{"compound": "orthorhombic Sr2SnS4", "space_group": "Ama2", "system": "neutral S monovacancy (V(S)) (3-fold site), 28-atom supercell, referenced to the pure elements", "method": "SevenNet-l3i5+D3(BJ) (machine-learned potential)", "ΔEf [eV]": 1.7}
{"compound": "monoclinic In3Ga2P3As2", "space_group": "Cm", "method": "GGA-PBEsol", "theoretical energy gap between occupied and unoccupied states [eV]": 0.123}
{"compound": "InGa2AlSb4", "space_group": "Pmm2", "system": "neutral Al-on-Ga antisite (site 1 of 2), under -2.25% of biaxial strain in the (100) plane ({100} on the underlying tetragonal axes), 32-atom cell, from the pure elements", "method": "PET-OMat-S (machine-learned potential)", "ΔEf [eV]": 0.0}
{"compound": "Co2CSe", "space_group": "Pmn21", "method": "MACE-MPA-0 (machine-learned potential)", "Hill shear modulus [GPa]": 33.65, "E_VRH [GPa]": 91.87}
{"compound": "monoclinic Pt2Pd3", "space_group": "C2/m", "method": "PET-OMat-S (machine-learned potential)", "formation energy per atom [eV atom⁻¹]": 0.0}
{"compound": "MgSiO3", "space_group": "R32", "system": "neutral Mg-on-Si antisite, 40-atom cell, from the pure elements", "method": "GGA-PBEsol", "remark": "doubtful: it includes the strain energy of another functional's geometry", "ΔEf [eV]": 4.3}
{"compound": "rhombohedral Ag3SBr", "space_group": "R3", "system": "Te dopant on a S site (Te(S)), 1 of 7 replaced", "method": "HSE06@PBE", "theoretical largest gap near EF [eV]": 1.302, "theoretical energy gap between occupied and unoccupied states [eV]": 1.302, "observed": "Ag3SBr (cubic anti-perovskite, Pm-3m): band gap = 0.97 eV (film, photothermal deflection spectroscopy)"}
{"compound": "tetragonal HfZrGe2O8", "space_group": "I-4", "method": "HSE", "theoretical largest gap near EF [eV]": 5.913, "theoretical energy gap between occupied and unoccupied states [eV]": 5.913}
{"compound": "trigonal HgZn3S4(11-20) slab", "space_group": "P3m1", "system": "film thickness 7.7 Å", "method": "GGA-PBEsol", "mean nearest-neighbour distance [Å]": 2.296, "distance between the top and bottom atomic planes of the slab [Å]": 6.650, "shortest interatomic distance d_min [Å]": 2.233}
{"compound": "scheelite-type NaO4I(001) slab", "system": "film thickness 5.7 Å", "method": "HSEsol", "electron affinity χ [eV]": 5.2}
{"compound": "Bi2InSbTe3Se3", "space_group": "Cm", "method": "PET-OMat-S+D3(BJ) (machine-learned potential)", "polycrystalline shear wave velocity [km/s]": 1.549, "elastic-constant Debye temperature TD [K]": 166.4}
{"compound": "orthorhombic Co3NiCu", "space_group": "Imm2", "method": "EAM (force field)", "softest optical mode frequency at q = 0 (negative if unstable) [1/cm]": 101.1}
{"compound": "χ-WCo3", "system": "Mo dopant on a W site (Mo(W)), 1 of 6 replaced", "method": "GGA-PBE", "a-axis lattice constant [Å]": 5.105, "c lattice constant [Å]": 4.092, "average distance from the impurity site to the 12 nearest atoms [Å]": 2.547, "relative variation of the volume per atom [%]": -0.103}
{"compound": "CdHg2Te3", "space_group": "Imm2", "system": "(010) surface, 20.7 Å film", "method": "GGA-PBE", "remark": "doubtful: it includes the strain energy of another functional's geometry", "surface energy γ [J/m2]": 0.1}
{"compound": "monoclinic NbMoReS6", "space_group": "Cm", "system": "isolated sheet, thickness 1 layer", "method": "PBE0", "IP [eV]": 6.5}
{"compound": "wurtzite AlP(10-10) slab", "system": "film thickness 6.6 Å", "method": "PET-OMAD-S+D3(BJ) (machine-learned potential)", "surface energy γ [J/m2]": 1.2}